Computed values

## Sn3GeSi6 in R3m
SCAN+rVV10 results
remark: doubtful: it includes the strain energy of another functional's geometry
formation energy: 0.17 eV/atom

## MgNb2Rh3 in P4/mmm
rSCAN results
remark: doubtful: it includes the strain energy of another functional's geometry
formation energy: -0.46 eV/atom

## InAl2AsP2 in P3m1
HSE06 hybrid DFT results
formation energy: -0.56 eV/atom

## K2CdF6 in Fm-3m
WC results
formation energy: -1.87 eV/atom

## ordered Ga0.6Al0.4Bi in I-4m2
vdW-DF2 results
formation energy: -0.08 eV/atom

## ZrPbPtS6 in P3m1
DFT-LDA results
remark: doubtful: it includes the strain energy of another functional's geometry
formation energy: -0.76 eV/atom

## Ca3AsIBr2 in P4/mmm
TM results
formation energy: -1.83 eV/atom

## Au2InGaS4 in I-4
HSE06 hybrid DFT results
formation energy: -0.42 eV/atom

## Cu2GaBTe4 in I-4
PET-MAD-S 1.6 (machine-learned potential) results
formation energy: -0.12 eV/atom

## KNaTa2O6 in Fm-3m
DFT (PBEsol) results
formation energy: -2.73 eV/atom

## BaCdGa3 in I-4m2
vdW-DF2 results
formation energy: -0.44 eV/atom

## K3LuBrCl5 in P1
r²SCAN+D3(BJ)-ATM+SOC results
formation energy: -2.42 eV/atom

## B4N2PAs in P3m1
HSE06 hybrid DFT results
remark: doubtful: it includes the strain energy of another functional's geometry
formation energy: -0.14 eV/atom

## Ru3As2P10 in P1
HSE06 hybrid DFT results
formation energy: -0.56 eV/atom

## TiW3N4 in P-6m2
DFT-LDA results
formation energy: -1.00 eV/atom

## Cu3Te2 in P-3m1
rMS-RPBEl results
formation energy: 0.02 eV/atom

## Cu3Pt in Pm-3m
OFR2 results
formation energy: -0.14 eV/atom
experimental value: formation enthalpy = -43.19 kJ/mol (powder, direct synthesis calorimetry)

## cuprous nitrate in R-3c
SevenNet-l3i5 (machine-learned potential) results
formation energy: -0.21 eV/atom

## Cu2In2SO3 in Cm
r2SCAN meta-GGA results
formation energy: -1.05 eV/atom

## Hf4SbC2As in P-6m2
HSE06 hybrid DFT results
remark: doubtful: it includes the strain energy of another functional's geometry
formation energy: -0.98 eV/atom

## NaGeP in P3m1
r2SCAN meta-GGA results
formation energy: -0.35 eV/atom

## RbZnBi in P-6m2
HSE06 hybrid DFT results
remark: doubtful: it includes the strain energy of another functional's geometry
formation energy: -0.35 eV/atom

## Y3Ir2CuAl3 in P-62m
r2SCAN meta-GGA results
formation energy: -0.80 eV/atom

## ordered ScSe0.5S0.5 in R3m
MS2 results
formation energy: -1.89 eV/atom